Simulation summary

LaFBr2 (P63/mmc) / BEEF-vdW (remark: without LO-TO splitting) / top zone-centre optical mode: 281 cm⁻¹
tetragonal AlGa₂NSb₂ (I-4m2, tetragonal) / r2SCAN (remark: without LO-TO splitting) / top zone-centre optical mode: 652 cm⁻¹
CsRbK2Cl4 (P2/m) / HSE06 (remark: without LO-TO splitting) / top zone-centre optical mode: 148 cm⁻¹
In2GaP3 (I-4m2) / PBEsol (remark: without LO-TO splitting) / top zone-centre optical mode: 342 cm⁻¹
tetragonal Ce₄Ge₃Mn₄Si (I4mm, tetragonal), at a pressure of 5 GPa / r2SCAN (remark: without LO-TO splitting) / top zone-centre optical mode: 368 cm⁻¹
tetragonal AgCuSn (P4/nmm, tetragonal) / PBEsol (remark: without LO-TO splitting) / top zone-centre optical mode: 192 cm⁻¹
SiC (C2/m), -1.2% uniaxial strain along [100] / PBEsol (remark: without LO-TO splitting) / top zone-centre optical mode: 978 cm⁻¹; vs observed: unstrained SiC (3C (zinc blende), F-43m): highest zone-centre phonon 797.5 cm⁻¹ (292 K, FTIR reflectance)
In2Al3P4As (R3m) / PBEsol (remark: without LO-TO splitting) / top zone-centre optical mode: 435 cm⁻¹
tetragonal AlCu₂GaS₄ (I-42m, tetragonal) / PET-OMAD-S (machine-learned potential) (remark: without LO-TO splitting) / top zone-centre optical mode: 440 cm⁻¹
monoclinic Cd₄Mg₂SSe₄Te (C2/m, monoclinic) / r2SCAN (remark: without LO-TO splitting) / top zone-centre optical mode: 230 cm⁻¹
cubic CTe₂ (Pa-3, cubic), at a pressure of 1.5 GPa / rVV10 (remark: without LO-TO splitting) / top zone-centre optical mode: 1048 cm⁻¹
orthorhombic HfS₂Se₂Sn (Imm2, orthorhombic) / r2SCAN (remark: without LO-TO splitting) / top zone-centre optical mode: 322 cm⁻¹